WC run on BaCd2P2 (P-3m1), -0.5% equibiaxial strain in (11-20) finished: hole eff. mass (directional harmonic avg.) = 0.129 m₀
vdW-DF2 run on silicon dioxide (Pna21), +3% equibiaxial strain in (001) finished: atomic volume = 15 A^3/atom; vs lab value: unstrained SiO2 (P3121): volume 12.56 Å³/atom (diffraction)
PET-OMat-S (machine-learned potential) run on Pt3CoGeSi3 (Pm), -0.5% equibiaxial strain in (001) finished: atomic volume = 15 A^3/atom
MS2 run on Mo2SSeTe2 (P3m1) finished: theoretical energy band gap = 0.4 eV
PBE+U run on Ba4HfCr3O12 (Cmmm) finished: magnetic moment = 0.3 Bohr magnetons per atom
WC run on MoHg6 (Fm-3m) (remark: doubtful) finished: D(E) averaged from about 0.2 eV below to about 0.2 eV above EF = 0.381 states/eV per atom
rev-vdW-DF2 run on Ge3C2 (Imm2), at 4 GPa finished: lattice constant a = 2.950 angstrom, b = 2.963 angstrom, cell length c = 31.13 angstrom, mass density = 5.903 g/cm3, nearest-neighbor distance averaged over all atoms = 2.064 angstrom, minimum first-shell distance around C = 1.701 angstrom
GGA-PBEsol run on Na2Zn2CSe (P4mm), -1.5% uniaxial strain parallel to [110] finished: mean transverse normal strain = 0.355 %
LDA run on FeCoNi (P3m1), +1.5% biaxial strain in the (0001) plane finished: D(E) averaged from about 0.2 eV below to about 0.2 eV above EF = 1.310 states/eV per atom, average Fermi velocity = 2.296 10⁵ m/s, spin polarization around the Fermi energy = -70.89 %, largest local spin magnetic moment μ_spin = 2.506 μ_B
GW (G0W0@PBEsol) run on 1T-SnSe2 (P-3m1), -2.25% uniaxial strain along [1-100] finished: theoretical energy band gap = 0.6 eV; vs lab value: unstrained SnSe2 (P-3m1): band gap 1.05 eV (approximate value)
rSCAN run on gamma-triphosphorus pentanitride, -1.2% equibiaxial strain in (001) finished: atomic volume = 9 A^3/atom; vs lab value: unstrained P3N5 (Imm2): volume 9.25 Å³/atom (diffraction)
GGA-PBEsol run on SnPb3C2Ge2 (Pmm2) finished: D(E) averaged from about 0.2 eV below to about 0.2 eV above EF = 0.276 states/eV per atom
GFN1-xTB (tight binding) run on Al4PAs3 (Pm) finished: elastic-constant Debye temperature TD = 352.9 K
GGA-PBEsol run on KYNiO3 (Imm2) finished: ΔEf = -2.0 eV per atom
PET-OMat-S+D3(BJ) (machine-learned potential) run on indium monosulfide (P-6m2) finished: c44 = 11.49 GPa
LDA run on La3Hg (I4/mmm) finished: D(E) averaged from about 0.2 eV below to about 0.2 eV above EF = 1.285 states/eV per atom, average Fermi velocity = 3.738 10⁵ m/s